compound, space group, case, measured, theory, remark, result
FeVO4, Imma, -, "FeVO4 (P-1): optical gap = 2.1 eV, ordered moment = 4.51 μB (for Fe, the largest of three sites, along the ellipse's major axis, at 2 K, by neutron diffraction)", HISS, -, computed widest gap near the Fermi level 3.660 eV; computed gap between filled and empty levels 3.660 eV; largest spin moment on one atom 4.242 μB
Cs2SrPb2Se4(100) surface, "C2/m, No. 12", t_film = 8.3 Å, -, HSE06, -, mean distance to the nearest neighbour 3.011 Å; distance between the film's outermost nuclei 6.524 Å; shortest distance between two atoms 2.794 Å
Y8SiSe3S4, "R-3m, No. 166", "neutral S vacancy (V_S) (site 1 of 2), 32-atom simulation cell", -, HSE06, -, density of states within about 0.4 eV of the Fermi level 0.335 states/eV per atom
NbSn2S6, "R-3, No. 148", "isolated sheet, layer count 2", -, PBEsol, "doubtful: the cells may differ in a second way, such as a distortion that only some of them made, so their differences needn't come from the stated change", work function 6.07 eV
SnPt2O6, -, "neutral O vacancy (next to 3 Pt) in a sheet, 27-atom cell", -, PBEsol, -, ionization energy 6.93 eV
InAlCl6, "C2, No. 5", "isolated sheet, layer count 3", -, rVV10, -, electron affinity 4.54 eV
YMnAu4, "P4/mmm, No. 123", -, -, MACE-MPA-0 (machine-learned potential), -, shear modulus (Hill average) 33.19 GPa; Young's modulus (Hill average) 89.97 GPa; elastic constant C11 121.2 GPa; elastic constant C12 89.65 GPa; elastic constant C13 85.80 GPa; elastic constant C33 184.0 GPa
CaMg4Au2, "P42/mnm, No. 136", "neutral Mg on the Au site (Mg_Au), 28-atom simulation cell", -, PBEsol, -, density of states within about 0.4 eV of the Fermi level 0.429 states/eV per atom
In2Se, P-3m1, -, -, rMS-RPBEl, -, computed band gap 0.00 eV
Cr4InAlC2, "P-6m2, No. 187", -, -, PBEsol, -, volume 11.5 Å³/atom
Cs3MnO3, "P1, No. 1", "neutral O vacancy (V_O) (site 3 of 3), 28-atom simulation cell", -, r2SCAN, -, net spin moment of the cell 0.000 μB; largest spin moment on one atom 3.547 μB
Ti2AlC MAX phase, -, "substitutional Sb on the Al site (Sb_Al), 1 out of 8", -, r²SCAN+SOC, -, density of states within about 0.4 eV of the Fermi level 0.359 states/eV per atom